{"formula": "Rh₂CuGe", "sg": "#225", "xc": "DFT-r2SCAN", "volume [Å³ per atom]": 13.1}
{"formula": "Cr₂Ni₆Rh", "sg": "#69", "xc": "DFT-r2SCAN", "volume [Å³ per atom]": 11.4}
{"formula": "Ca3Mg2In4", "sg": "C2/m", "xc": "DFT-r2SCAN", "volume [Å³ per atom]": 26.9}
{"formula": "HfNbFe₂", "sg": "#123", "xc": "DFT-r2SCAN", "volume [Å³ per atom]": 15.0}
{"formula": "FeCoB₂", "sg": "#31", "xc": "DFT-r2SCAN", "volume [Å³ per atom]": 7.8}
{"formula": "Ag₃TeS", "sg": "#148", "xc": "DFT-r2SCAN", "volume [Å³ per atom]": 21.8}
{"formula": "C₂₀H₁₈", "sg": "#5", "xc": "r²SCAN+rVV10", "volume [Å³ per atom]": 8.7, "observed": "volume = 9.16 Å³/atom (130 K, diffraction)"}
{"formula": "Rb₂SmAcTe₄", "sg": "#10", "xc": "r²SCAN+rVV10", "volume [Å³ per atom]": 40.5}
{"formula": "RaZnP₂O₇", "sg": "#2", "xc": "DFT-r2SCAN", "volume [Å³ per atom]": 13.7}
{"formula": "Rb₃Mg₂SnBr₉", "sg": "#164", "xc": "r²SCAN+rVV10", "volume [Å³ per atom]": 32.4}
{"formula": "HoB₂C₂", "sg": "#127", "xc": "DFT-r2SCAN", "volume [Å³ per atom]": 10.0, "observed": "volume = 10.09 Å³/atom (diffraction)"}
{"formula": "SrLaIn₄", "sg": "#44", "xc": "DFT-r2SCAN", "volume [Å³ per atom]": 29.1}